At the DD-RSH-CAM with spin-orbit coupling level, Y2BeO4 (Pnma) shows a theoretical bandgap difference (lowest direct − fundamental, DD-RSH-CAM) of 0.00 eV.
According to perturbation theory (r2SCAN), Bi2SeS2 (R-3m) has a high-frequency dielectric constant used as input to AMSET of 12.6.
According to Boltzmann equation in r2SCAN, zinc-blende cadmium sulphide (F-43m) has a fractional contribution of intermode tunnelling to κph at T = 300 K from the phonon Boltzmann equation in r2SCAN of 0.69 %, a max/min LTC anisotropy at 300 K (DFT-r2SCAN + BTE) of 1.00, a smallest eigenvalue of the κL tensor at 300 K (r2SCAN-BTE) of 15.20 W/m·K, an average phonon linewidth-to-frequency ratio at 300 K from the Boltzmann transport equation with r2SCAN of 0.80 % and a Tr(κL)/3 at 300 K from DFT (r2SCAN) and the Boltzmann transport equation of 15.20 W/m·K. When CdS (P63mc) is measured, the thermal conductivity is 20 W/(m K) (300 K, approximate).
At the r2SCAN level, Cu8In (I4/mmm) shows a magnetization M of 0.0 μB per atom.
At the r2SCAN+rVV10 level, BaGe7P12 (R-3) shows a fully quasi-harmonic mean linear thermal expansivity at T = 300 K computed with r2SCAN of 8.6 ×10⁻⁶ K⁻¹, a degree of cancellation of the positive thermal expansivity contribution by negative-γ phonon modes at T = 300 K (r2SCAN meta-GGA) of 0.00 %, a largest principal thermal expansion coefficient at 300 K calculated with r2SCAN of 8.6 ×10⁻⁶ K⁻¹, a r²SCAN coefficient of thermal expansion along the direction of lowest expansion at 300 K of 7.8 ×10⁻⁶ K⁻¹ and a lowest axial thermal expansivity at 300 K from DFT using r2SCAN with dispersion of 7.8 ×10⁻⁶ K⁻¹.
According to r2SCANh, CuIn3Sb2Te2 (Fmm2) has a theoretical lowest direct bandgap of 0.62 eV, a theoretical SOC-corrected band gap of 0.48 eV, a calculated density of 5.75 g cm⁻³ and an energy above the convex hull of competing phases of 30 meV per atom.
At the r2SCAN+U level, TaVO4 (I41md) shows a volume per atom of 11 Å3/atom.
According to r2SCAN, Sc3Mg2Zr (P4/mmm) has a theoretical band gap of 0.0 eV.
According to PBEsol, Hf5Al2C3 (R-3m) has a K0 of 155 GPa.
At the r2SCAN level, GaAlP2 (P-4m2) shows a lattice contribution to the thermal conductivity along a at 300 K (Boltzmann transport, r2SCAN functional) of 57.20 W/m·K, a r2SCAN lattice thermal conductivity κL in the b direction at 300 K from the phonon Boltzmann equation of 57.20 W/m·K, a r2SCAN BTE lattice thermal conductivity along c at 300 K of 43.28 W/m·K, a phonon mean free path at 50% cumulative lattice thermal conductivity at 300 K (BTE, r2SCAN) of 322.3 nm, a mean κ_lat at 300 K with no phonon–isotope scattering (r2SCAN phonon BTE) of 54.04 W/m·K and a four-phonon scattering fraction for heat-carrying modes at 300 K from the Boltzmann transport equation with r2SCAN of 5.7 %.
At the Boltzmann equation in PET-OMAD, on a structure that the potential relaxed and DFT didn't level, alpha-germanium monoselenide (Pnma) (temperature: 300) shows an isotropic average of the lattice thermal conductivity κl at 300 K from MLP-based BTE calculations of 2.27 W/m·K, a lattice thermal conductivity along the most conductive direction at 300 K from the Boltzmann transport equation with a machine-learned potential of 3.99 W/m·K, a min. principal κL (300 K, BTE, MLIP) of 0.86 W/m·K, a lattice thermal conductivity anisotropy ratio κ_max/κ_min at 300 K (BTE, machine-learned potential) of 4.62, an average isotopically pure lattice thermal conductivity at 300 K (BTE, machine-learning potential) of 2.32 W/m·K and an average phonon broadening relative to mode frequency at 300 K from the BTE with a machine-learning force field of 1.90 %. When GeSe (Pnma) is measured, the thermal conductivity is 1.57 W/(m K) (polycrystal, 94% dense, 300 K, laser flash).
At the Boltzmann equation in r2SCAN level, rock-salt aluminum nitride shows a fractional contribution of intermode tunnelling to κph at T = 300 K from the phonon Boltzmann equation in r2SCAN of 0.81 %, a max/min LTC anisotropy at 300 K (DFT-r2SCAN + BTE) of 1.00, a smallest eigenvalue of the κL tensor at 300 K (r2SCAN-BTE) of 75.33 W/m·K, an average phonon linewidth-to-frequency ratio at 300 K from the Boltzmann transport equation with r2SCAN of 0.81 % and a r2SCAN direction-averaged lattice thermal conductivity κL at 300 K of 75.33 W/m·K. In experiments on AlN (2H, P63mc), the thermal conductivity is 2.85 W/(cm K), or 285 W/(m K).